Computed values

r2SCAN+SOC gives a Pd atom occupying a Cu lattice site (Pd_Cu) (site 3 of 4) in monoclinic intermetallic MgY3Cu8 (Cm) (1/24 substitution) a density of states N(E) averaged over approximately EF ± 0.4 eV of 0.556 states/eV per atom.
DFT-PBEsol gives a Cl atom occupying an O lattice site (Cl_O) (next to 1 Ge) in melilite-type Ba2Ge2MgO7 (1/14 substitution) a net spin magnetization integrated over the cell of 0.945 μ_B and a maximum local spin moment of 0.132 μ_B.
DFT-PBEsol gives a tetragonal intermetallic Ti5TaCo4(110) slab (P4/mmm) (4.2 Å slab) a density of states N(E) averaged over approximately EF ± 0.2 eV of 0.996 states/eV per atom and a maximum local spin moment of 0.000 μ_B.
DFT-PBEsol predicts that Bi substituting for Cd in Cd2HgO3 (R-3m) (1 in 8) has a density of states N(E) averaged over approximately EF ± 0.4 eV of 0.168 states/eV per atom.
DFT-HSE06 gives rhombohedral Ag3SbSe3 (R-3) a calculated maximum bandgap in the neighbourhood of the Fermi energy of 0.995 eV and a calculated energy of the lowest unoccupied state relative to the highest occupied state of 0.995 eV.
DFT-HSE06 gives cubic intermetallic TaRhCu4 (F-43m) an E_form of -0.12 eV/atom.
HSE06+D3 predicts that a nanosheet of monoclinic ordered ZrS1.5Se0.5 (C2/m) (1L) has a valence band maximum below the vacuum level of 6.70 eV. Experimentally, ZrS1.5Se0.5 (alloy, P-3m1) has an ionisation energy of 6.74 eV ((001) face, photoemission threshold).
DFT-PBEsol gives the (001) surface of Au6CuIn2 (P42/mnm) (8.0 Å film) (remark: doubtful) a density of states N(E) averaged over approximately EF ± 0.2 eV of 0.406 states/eV per atom.
DFT-r2SCAN predicts that a Cu atom occupying a Zn lattice site (Cu_Zn) in rhombohedral intermetallic LaAu4ZnAl2 (R-3m) (1/4 substitution) has a unit-cell parameter a of 4.400 Å, a lattice constant c of 27.49 Å, an average bond length at the dopant site (8 nearest neighbors) of 2.683 Å and a ΔV/V (per-atom volumes) of -0.429 %.
HISS predicts that BaVSnF6 (P1) has a calculated maximum bandgap in the neighbourhood of the Fermi energy of 3.453 eV, a calculated energy of the lowest unoccupied state relative to the highest occupied state of 3.453 eV and a maximum local spin moment of 2.376 μ_B.
DFT (LDA) gives an orthorhombic ordered Hf0.5Zr0.5Zn2(100) slab (Immm) (8.5 Å slab) a density of states N(E) averaged over approximately EF ± 0.2 eV of 1.123 states/eV per atom.
HSE03 gives a tetragonal intermetallic Nb5Cr4Fe(110) slab (P4/mmm) (8.6 Å slab) a calculated energy gap of 0.00 eV.